Simulation summary

At the PBEsol level, an ordered Ge0.5Si0.5O2(001) slab (#4) (thickness t = 14.1 Å) shows a theoretical band gap of 2.85 eV.
According to HSE06@PBE, tetragonal γ-lithium aluminate has a theoretical band gap of 6.43 eV.
At the optB88-vdW level, ordered Al0.75Ga0.25Sb0.25As0.75 (#160) shows a theoretical band gap of 0.56 eV.
According to PBEsol, InBNAs (P3m1) has a theoretical band gap of 0.00 eV.
At the PBEsol level, LiNbO3 (C2/m) shows a theoretical band gap of 3.58 eV. Experimentally, LiNbO3 (R3c) has a band gap of 3.88 eV (UV absorption edge).
According to PBE0@PBE, an ultrathin sheet of Janus SnSSe (2-layer stack) has a theoretical band gap of 2.15 eV. Experiment gives SnSSe (alloy, P-3m1) a band gap of 1.59 eV (nanostructure, diffuse reflectance).
According to HSE06, a B2 cesium chloride(110) slab (thickness t = 8.4 Å) has a theoretical band gap of 5.34 eV. Experiment gives bulk CsCl (Pm-3m) a band gap of 8.3 eV.
According to WC, a sheet of TaVSn2S8 has a theoretical band gap of 0.00 eV.